Calculated properties

[PBEsol] Li₈Se₃SO₁₆ (P2, no. 3): median energy of the optical transitions = 9.816 eV
[EV93] VMnRbF₆ (P312, no. 149), using the KMnVF₆ cell parameters: magnetic moment = 0.78 μB/atom
[r²SCAN] Sn₂Ag₂Sr (Pmmn, no. 59): volume = 25.5 Å³/atom [experiment: Sn2Ag2Sr (I4/mmm): volume = 25.58 Å³/atom (diffraction)]
[PET-OMat-S (machine-learned potential)] Al₂CuNiCo (P3m1, no. 156), pressure: 9 GPa: volume = 12.6 Å³/atom